DFT results

| crystal | space group | case | measured | theory | remark | volume per atom [Å3/atom] |
|---|---|---|---|---|---|---|
| ZrS1.256O0.744 | P-3m1 | random alloy | - | r2SCAN+rVV10 | The cell didn't keep the structure that is given, since its atoms lie 0.35 Å (rms) from their sites, so its values are those of a distorted form | 21.0 |
| Hf$_{0.481}$Zr$_{0.519}$Se$_{2}$ | P-3m1 | configurationally random alloy | - | r2SCAN+rVV10 | - | 25.4 |
| Ba$_{4}$Nb$_{0.25}$Ta$_{1.75}$O$_{9}$ | P6$_{3}$/m | configurationally random alloy | - | r2SCAN | - | 17.7 |
| HgCdTe2 | Cm | - | - | r2SCAN+rVV10 | - | 34.7 |
| GdTi$_{0.5}$Al$_{0.5}$O$_{3}$ | Pnma | configurationally random alloy | - | r2SCAN+U | - | 11.2 |
| Pt$_{0.75}$Mo$_{0.25}$Se$_{2}$ | P-3m1 | configurationally random alloy | - | r2SCAN+rVV10 | - | 21.8 |
| MnVSbO6 | Pbcn | - | volume = 11.01 Å³/atom (diffraction) | r2SCAN+U | - | 11.0 |
| Sc$_{4}$SbTe$_{3}$ | I4/mmm | - | - | r2SCAN+rVV10 | - | 25.2 |
| AgGa$_{3}$As$_{2}$Se$_{2}$ | P-4m2 | - | - | r2SCAN | - | 23.9 |
| Gd2C2BrCl | Cm | - | - | r2SCAN+rVV10 | - | 21.2 |
| Al$_{3.5}$B$_{0.5}$C$_{3}$ | R-3m | configurationally random alloy | - | r2SCAN | - | 11.0 |
| MoAl3 | C2/m | - | MoAl3 (Cm): volume = 15.11 Å³/atom (diffraction) | r2SCAN | - | 15.0 |